{"compound": "rhombohedral PbSnSeTe (11-20)", "space_group": "R3m", "system": "6.6 Å thick film", "method": "HSE06@PBE", "ionization potential [eV]": 4.60}
{"compound": "Ga4SeS3", "system": "sheet", "method": "WC", "remark": "doubtful", "ionization potential [eV]": 6.00}
{"compound": "hexagonal tungsten(IV) sulfide (WS2)", "space_group": "P63/mmc", "system": "ultrathin sheet, 1 layer thick", "method": "HSE06@PBE", "ionization potential [eV]": 5.86, "lab value": "WS2 (R3m): ionisation energy 5.74 eV (film, 1 layer)"}
{"compound": "BiSbSeTe2", "space_group": "C2/m", "system": "sheet, 2 layers", "method": "PBE+D3(BJ)", "ionization potential [eV]": 4.91}
{"compound": "orthorhombic boron nitride (BN)", "space_group": "Fmm2", "system": "ultrathin sheet, 2L", "method": "WC", "ionization potential [eV]": 5.88}
{"compound": "Hg2MgSeTe2", "space_group": "I-4m2", "system": "(100) surface, 4.6 Å film", "method": "rSCAN", "ionization potential [eV]": 5.70}
{"compound": "rhombohedral ordered Sc0.5Ga0.5N (11-20)", "space_group": "R-3m", "system": "6.2 Å thick film", "method": "DFT-PBEsol", "ionization potential [eV]": 4.08}
{"compound": "orthorhombic lead dibromide (PbBr2)", "space_group": "Cmce", "system": "ultrathin sheet, 1 layer thick", "method": "DFT (LDA)", "ionization potential [eV]": 6.93}
{"compound": "indium mononitride (InN)", "system": "(11-20)-oriented film, ~7 Å thick, outermost In replaced by Ga", "method": "DFT-PBEsol", "ionization potential [eV]": 5.74}
{"compound": "BiSbTe3", "space_group": "R3m", "system": "sheet, 2 layers", "method": "PBE+D3(BJ)", "remark": "doubtful", "ionization potential [eV]": 4.83}
{"compound": "monoclinic ordered Ge0.5Si0.5O2 (001)", "space_group": "P21", "system": "7.1 Å thick film", "method": "HSE06@PBE", "ionization potential [eV]": 9.51}
{"compound": "Ge2NBr", "space_group": "Pmn21", "system": "sheet, 2 layers", "method": "rev-vdW-DF2", "ionization potential [eV]": 5.52}
{"compound": "ordered SnS0.5Se0.5", "system": "ultrathin sheet", "method": "DFT-PBEsol", "ionization potential [eV]": 4.33}
{"compound": "orthorhombic Al3As2Sb (100)", "space_group": "Imm2", "system": "8.3 Å thick film", "method": "rSCAN", "ionization potential [eV]": 5.50}
{"compound": "rhombohedral silver copper bromide (AgCuBr2)", "space_group": "R3m", "system": "(11-20)-oriented surface, 6.3 Å thick film", "method": "DFT-PBE", "ionization potential [eV]": 5.59}
{"compound": "monoclinic ordered WS1.5Se0.5", "space_group": "P2/m", "system": "ultrathin sheet, 4L", "method": "PBE0@PBE", "ionization potential [eV]": 5.37}
{"compound": "t-zirconium oxide (100)", "system": "21.7 Å thick film", "method": "HSE06@PBE", "ionization potential [eV]": 7.12}
{"compound": "monoclinic silver diphosphide (AgP2)", "space_group": "P21/c", "system": "(100)-oriented surface, 11.3 Å thick film", "method": "DFT-PBEsol", "ionization potential [eV]": 4.05}
{"compound": "zinc-blende gallium(III) antimonide (110)", "space_group": "F-43m", "system": "4.4 Å thick film", "method": "TPSS", "ionization potential [eV]": 4.84, "lab value": "ionisation energy 4.76 eV (single crystal, (110) face, photoelectric threshold)"}
{"compound": "BAs", "system": "neutral As vacancy in a sheet, 32-atom cell", "method": "PBEsol+D3(BJ)", "ionization potential [eV]": 5.00}
{"compound": "cotunnite (PbCl2)", "space_group": "Pnma", "system": "(100) surface, 11.3 Å film", "method": "HSE06@PBE", "ionization potential [eV]": 6.51}
{"compound": "cubic gallium monophosphide (110)", "system": "7.8 Å thick film", "method": "DFT-PBEsol", "ionization potential [eV]": 5.41, "lab value": "ionisation energy 6.01 eV ((110) face)"}
{"compound": "trigonal Al2NP (11-20)", "space_group": "P3m1", "system": "8.6 Å thick film", "method": "DFT (LDA)", "ionization potential [eV]": 5.14}
{"compound": "GeSi3", "space_group": "P2/m", "system": "(001) surface, 20.1 Å film, hydrogen-capped", "method": "DFT-PBEsol", "ionization potential [eV]": 4.29}